First-principles data

1. AlB2P2As (Imm2), at 7.5 gigapascals: rSCAN calculated smallest direct gap 0.458 eV
2. PdAu2In (P4/mmm): r2SCAN elastic constant C13 133.8 GPa, elastic constant C33 168.5 GPa, elastic constant C44 37.77 GPa, Poisson's ratio (Hill average) 0.411, longitudinal speed of sound in a polycrystal 3.509 km/s, transverse speed of sound in a polycrystal 1.363 km/s
3. scandium yttrium aluminum nitride ScYAlN3 (P-3m1): HSE06 calculated smallest direct gap 2.174 eV
4. intermetallic CuAg2Sn (I4/mmm): PBEsol (remark: doubtful) mean Fermi velocity 10.07 10⁵ m/s
5. yttrium nickel mercury germanide YNiHgGe2 (I-4m2), (001)-plane biaxial strain: +1.5%: r²SCAN+rVV10 density of states within about 0.2 eV of the Fermi level 0.253 states/eV per atom, energy relative to the unstrained cell 3.559 meV/atom, mean in-plane stress, positive in tension 1.913 GPa
6. η-Hf3N2: PET-OMat-S (machine-learned potential) (remark: without LO-TO splitting) highest zone-center phonon 481 cm⁻¹
7. PbSiS4 (I-4), keeping the GeSiS4 lattice: HSE06 calculated smallest direct gap 2.020 eV
8. Cu2Sb-type MnAlGe, at 15 gigapascals: PET-OMat-S (machine-learned potential) (remark: without LO-TO splitting) highest zone-center phonon 400 cm⁻¹
9. MgGeN2 (R3m): r²SCAN+D3(BJ) calculated smallest direct gap 0.672 eV; vs measured: MgGeN2 (Pna21): band gap 4.28 eV (film, optical transmittance)
10. Ca2AlO4 (I4/mmm): PBEsol elastic constant C33 252.9 GPa, elastic constant C44 56.39 GPa, Poisson's ratio (Hill average) 0.299, longitudinal speed of sound in a polycrystal 7.955 km/s, transverse speed of sound in a polycrystal 4.262 km/s, elastic Debye temperature 630.5 K
11. lead strontium hafnium oxide Pb2SrHf2O7 (I4/mmm): r2SCAN calculated band gap 2.9 eV
12. trigonal Se (P3_121), at 6 gigapascals: r²SCAN+D3(BJ) calculated band gap 0.4 eV; vs measured: Se (P3121) at ambient pressure: band gap 1.74 eV